Computed values

Q: What does DFT-HSE06 give for Ca2CdSe3 (Immm)?
A: The calculated minimum direct band gap is 1.146 eV.

Q: What does PET-MAD-S 1.6 (machine-learned potential) give for KLaPo₂ (P6₃/mmc, #194)?
A: The K_0 is 31 GPa.

Task: estimate the N12 result for NaGeSb (R3m, #160).
Answer: elastic tensor component C44 11.63 GPa, Poisson's ratio ν_H in the Hill approximation 0.249, aggregate compressional wave velocity V_P 3.380 km/s, v_t (polycrystal) 1.954 km/s and θ_D from elastic constants 214.1 K

Task: estimate the DFT-PBEsol result for delta-AuSn.
Answer: bulk resistivity at room temperature 10.8 uOhm cm
Experiment gives it a resistivity of 10 μΩ cm (nickel arsenide structure, 298 K, approximate).

Q: What does DFT (LDA) give for Rh₂InSn (P4/mmm, #123)?
A: The volume per atom is 16.1 Å³ per atom.

Task: estimate the GW (G0W0 from HSE06) result for Tl₂CaGeS₄ (I-42m, #121).
Answer: calculated band gap 2.16 eV

Q: What does RPA@r2SCAN give for KNaSrSn (F-43m, #216)?
A: The ΔE_f is -0.35 eV atom⁻¹.

Task: estimate the SevenNet-0 (machine-learned potential) result for V₅Si (R-3m, #166).
Answer: volume per atom 13.3 Å³ per atom

Q: What does DFT-PBEsol give for antiperovskite Sr₃NBi?
A: The aggregate compressional wave velocity V_P is 4.171 km/s, the v_t (polycrystal) is 2.621 km/s and the θ_D from elastic constants is 283.6 K.

Q: What does r2SCAN+D4 give for MgHg₃Te₄ (R3m, #160)?
A: The volume per atom is 34.6 Å³ per atom.

Task: estimate the PET-OMat-S+D3(BJ) (machine-learned potential) result for CaAg₂SiTe₄ (I-42m, #121) (remark: doubtful: it relaxed to a cell whose proportions differ from the given one's by over 8%).
Answer: lowest Γ-point phonon frequency excluding acoustic modes (imaginary reported as negative) 37.89 cm⁻¹

Q: What does DFT-r2SCAN give for MgCd₄Te₅ (I-4, #82)?
A: The electron effective mass m* is 0.12 mₑ.

Q: What does DFT (LDA) give for LiAuF₄ (I4/mcm, #140)?
A: The elastic tensor component C44 is 24.71 GPa.

Q: What does DFT (LDA) give for Ta2Ru2IrCo3 (C2/m)?
A: The calculated band gap is 0.00 eV.

Q: What does DFT-HSE06 give for GdAsO₄ (I4₁/amd, #141) (remark: without LO-TO splitting)?
A: The highest-frequency Γ mode without LO–TO splitting is 894 cm⁻¹.
In the lab, it shows a highest zone-centre phonon of 887 cm⁻¹ (polarised Raman).

Q: What does HSEsol give for Y₂ZnAl (Fm-3m, #225)?
A: The calculated band gap is 0.00 eV.